Benchmark for CaCO3 (P-1)

Volume: calculated: GGA-PBEsol 11.93 Å³/atom; MACE-MPA-0 (machine-learned potential) 12.57 Å³/atom; HSE06 hybrid DFT 12.28 Å³/atom; r²SCAN+rVV10 11.72 Å³/atom; r2SCAN meta-GGA 11.99 Å³/atom | experiment: 11.35 Å³/atom (293 K, diffraction); 12.03 Å³/atom (295 K, diffraction)